DFT results

crystal  space group  case  theory  result  observed
B2 TiRu  Pm-3m, #221  -  r2SCAN  volume 14.4 Å³/atom  volume = 14.42 Å³/atom (diffraction)
rhombohedral Al1 As2 B1  R3m, #160  (0001) plane strained biaxially by -1.5%  PBEsol  volume 17.7 Å³/atom  -
orthorhombic Mo1 Ta1 W2  Pmmm, #47  -  PET-OMAD-S (machine-learned potential)  bulk modulus 259 GPa  -
half-Heusler LiMgN  -  -  GW (G0W0 from PBE)  calculated minimum direct band gap 3.662 eV  LiMgN (alloy, Fm-3m): band gap = 3.3 eV
tetragonal ordered In0.5Ga0.5N  P-4m2, #115  -  PBEsol on HSE06 bands with spin–orbit coupling  mean mobility of electrons over crystal directions at 300 K 2829 cm2/V·s; electron mobility perpendicular to the c axis at 300 K 2914 cm2/V·s; c-axis electron mobility at 300 K 2657 cm2/V·s; μ_n (∥ stress, 300 K) 2657 cm2/V·s; μ_n (⊥ stress, avg., 300 K) 2914 cm2/V·s; hole mobility at 300 K averaged over x, y and z 120.8 cm2/V·s  -
AuCu3-type YIn3  -  -4.5% biaxial strain in (001), no Poisson relaxation  PBEsol  ρλ along the c-axis 12.69 10⁻¹⁶ Ω m²; ΔE vs. the undeformed cell 52.99 meV/atom; average in-plane stress (tensile positive) -8.591 GPa  -
rhombohedral Cd1 K4 Sb2  R-3m, #166  fixed K4CdAs2 cell  PBE0@PBE  calculated electronic band gap 2.29 eV  -
tetragonal As2 B1 In2 Sb1  I-4m2, #119  -  PBEsol  formation enthalpy 0.25 eV atom⁻¹  -
AlB2-type YB2  -  -  PBEsol  bulk modulus 173 GPa  -
tetragonal WB  -  -  PBEsol  lattice parameter along the a axis 3.122 Å; cell parameter along the c axis 16.87 Å; density 15.72 g/cm^3; mean NN distance 2.098 Å  a = 3.115, c = 16.92 Å (α-MoB type, tetragonal), density = 16 g/cm³ (α, tetragonal, theoretical density)
zinc-blende BeS  F-43m, #216  -  GW (G0W0 from PBE)  calculated minimum direct band gap 7.252 eV  -
Ag  Fm-3m  -  PBE  volume 17.8 Å³/atom  volume = 16.87 Å³/atom (diffraction)